Computed values

Task: estimate the r²SCAN result for eta-AuSn4 (Ccce, orthorhombic).
Answer: formation energy 0.03 eV per atom
Experiment gives AuSn4 (phase not stated) a formation enthalpy of -9.25 kcal/mol (298.15 K).

Task: estimate the RPBE result for calciotantite (CaTa4O11) (remark: of the electrons alone, at long wavelengths).
Answer: real part of the refractive index 2.27 and birefringence Δn 0.0514

Q: What does PBEsol, harmonic, on the crystal relaxed again in that give for Ruddlesden-Popper strontium orthotitanate (I4/mmm, tetragonal) (remark: without LO-TO splitting)?
A: The ω_max(Γ) is 558 cm-1.
In experiments on it, the highest zone-centre phonon is 578 cm⁻¹ (powder, Raman).

Q: What does PBE+D3 give for kesterite-type copper zinc germanium sulfide?
A: The formation energy is -0.47 eV per atom.

Q: What does optB88-vdW give for C14 Laves phase NbFe2?
A: The formation energy is -0.16 eV per atom.
In experiments on NbFe2 (P63/mmc), the formation enthalpy is -61.505 kJ/mol (298 K).

Task: estimate the r2SCAN+D3 result for CsYCdSe3 (Cmcm).
Answer: formation energy -1.61 eV per atom

Task: estimate the revPBE+D3 result for scheelite-type strontium tungstate.
Answer: optical permittivity ε_opt 3.47

Task: estimate the HSEsol result for LaV2Al20 (Fd-3m, cubic).
Answer: V/N 16.4 Å^3/atom
When it is measured, the volume is 16.99 Å³/atom (293 K, diffraction).

Q: What does LAK give for demicheleite-(Cl) (BiSCl) (Pnma)?
A: The lattice parameter along the a axis is 7.857 Å, the b-axis length is 4.082 Å and the cell parameter along the c axis is 10.468 Å.
When it is measured, a = 7.7, b = 4, c = 9.87 Å (diffraction, on the paper's own axes).

Task: estimate the r2SCAN+D4 result for KV4O10 (Cmcm, orthorhombic).
Answer: V/N 13.1 Å^3/atom
As measured, it has a volume of 13.26 Å³/atom (diffraction).

Task: estimate the BEEF-vdW, with its ensemble's spread result for orthorhombic palladium disulfide (Pbca, orthorhombic).
Answer: formation energy -0.25 eV per atom
As measured, it has a formation enthalpy of -78.211 kJ/mol (298 K).

Task: estimate the GGA-PBEsol result for Ba2InSbSe5 (Cmc21, orthorhombic).
Answer: lattice parameter along the a axis 4.278 Å, b-axis length 18.879 Å and cell parameter along the c axis 13.004 Å
When Ba2InSbSe5 (Cmc21) is measured, a = 4.305, b = 18.968, c = 13.034 Å (153 K, diffraction, on the paper's own axes).

Task: estimate the an optimally tuned hybrid with spin-orbit coupling result for NaLuS2 (R-3m) (on the r2SCAN structure).
Answer: calculated minimum direct band gap 5.10 eV

Task: estimate the HSE06 result for cristobalite-type boron phosphate.
Answer: V/N 10.7 Å^3/atom
Experimentally, it has a volume of 10.38 Å³/atom (diffraction).

Q: What does LAK give for NbN (Fm-3m)?
A: The formation energy is -1.00 eV per atom.
When NbN (phase not stated) is measured, the formation enthalpy is -59 kcal/mol (298 K).

Task: estimate the PBE0 result for NaFeO2 (sodium ferrite) (Pna21, orthorhombic).
Answer: V/N 13.6 Å^3/atom
When it is measured, the volume is 13.60 Å³/atom (diffraction).

Q: What does PBE+U give for Mn4Nb2O9 (P-3c1, trigonal)?
A: The lattice parameter along the a axis is 5.387 Å and the cell parameter along the c axis is 14.500 Å.
In experiments on it, a = 5.329, c = 14.315 Å (diffraction).

Task: estimate the revPBE+D3 result for rock-salt rubidium chloride.
Answer: TO(Γ) frequency 109 cm-1
In experiments on RbCl (Fm-3m), the zone-centre TO phonon is 119 cm⁻¹ (far-infrared spectroscopy).

Task: estimate the r²SCAN result for NdScO3 (neodymium scandate) (Pnma, orthorhombic).
Answer: optical permittivity ε_opt 4.52

Q: What does vdW-DF2 give for rock-salt KCl (Fm-3m)?
A: The longitudinal sound speed is 4.17 km s⁻¹, the S-wave velocity VS is 2.33 km s⁻¹ and the TD is 235 K.
In experiments on it, the longitudinal speed of sound is 3.92 km/s (300 K, isotropic average from single-crystal constants), the transverse speed of sound is 2.18 km/s (sylvite, isotropic polycrystal average) and the Debye temperature is 240 K (from measurements near half the Debye temperature).

Task: estimate the HSE06+D3 result for double perovskite cesium sodium iron chloride.
Answer: highest vibrational frequency at Γ including longitudinal-transverse optical splitting 310 cm-1

Q: What does B3LYP give for cubic mercuric fluoride?
A: The lattice parameter along the a axis is 5.620 Å.
As measured, HgF2 (Fm-3m) has a = 5.54 Å (fluorite type).

Q: What does r2SCAN+D3 give for L21 Ru2MnGe?
A: The spin contribution to the Mn magnetic moment is 3.35 μB.
Experimentally, Ru2MnGe (Fm-3m) has an ordered moment of 3.8 μB (for Mn, neutron diffraction).

Q: What does optB86b-vdW give for Sm2Mn3Sb4S12 (C2/m, monoclinic) (remark: in its own antiferromagnetic order; 4f moments left out)?
A: The net magnetization is 0.00 Bohr magnetons per atom.